Calculated properties

Rb4AuI3 (space group Cmmm), neutral V_I center / r2SCANh / change in net magnetic moment per vacancy 1 μ_B
LiPdSb (space group P63/mmc) / DFT (PBEsol) / crystallographic density Dx 7.50 g cm⁻³ / E_compound − E_competing phases 21 meV per atom / Fermi-level density of states 0.33 per eV per atom
FeCo2Pb3 (space group Pmma) / DFT (r2SCAN) / largest local moment 2.92 μ_B / magnetization 0.60 T / Fermi-level spin polarization magnitude 19 % / energy change from FM to the most stable non-FM ordering 36 meV per magnetic atom
Zr2TiC2 (space group C2/m), (20-1) surface / DFT (r2SCAN) / surface formation energy 1.9 J/m²
beta-TaON (space group P21/c) / G0W0 with the Wannier-Mott model (from r2SCAN) (remark: estimated for the indirect exciton, with the direct one at 3.14 eV, and with the binding by the Wannier-Mott model) / calculated optical energy gap from BSE on top of G0W0 2.94 eV; vs measured: band gap 2.5 eV (approximate value)
Ge3Te4 (space group R-3m) / rev-vdW-DF2 / net spin moment 0.0 μ_B/atom
Sr2ZnTeO6 (space group P21/c) / hybrid DFT (HSE06) / calculated direct band gap 3.50 eV; vs measured: Sr2ZnTeO6 (C2/m): band gap 4.14 eV (powder, 298 K, diffuse reflectance)
U3Co2Si7 (space group Cmmm) / DFT (r2SCAN) / formation enthalpy -0.5 eV atom⁻¹
BaZnGeS4 (space group I222) / an estimate of Ce³⁺'s light (PBEsol ΔSCF and a learned potential's force constants) / estimated ΔE_Stokes(Ce³⁺) 0.28 eV / estimated PL linewidth of each Ce(III) doublet component at T = 300 K 207 meV
η2-CuAl(10-1) surface / r2SCAN+rVV10 / surface formation energy 1.7 J/m²
YAlC (space group Cmcm) / vdW-DF3-opt2 / formation enthalpy -0.5 eV atom⁻¹
ZnSnSb2(110) surface (space group I-42d) / r2SCAN+rVV10 / surface formation energy 0.7 J/m²
Gd2ZrN3 (space group P-3m1), (10-12) surface / DFT (r2SCAN) / vacuum work function 1.8 eV
Ga3BN4 (space group Cm) / r2SCAN+rVV10 / CBM effective mass 0.29 m₀
Sc17Ir6ReO36 (space group P1) / DFT (r2SCAN) / crystallographic density Dx 6.34 g cm⁻³ / E_compound − E_competing phases 140 meV per atom / energy of cohesion 6.57 eV atom⁻¹
Cu3ScO6 (space group Cmmm) / DFT (r2SCAN) / elastic shear modulus 80 GPa / Young's modulus (Y) 211 GPa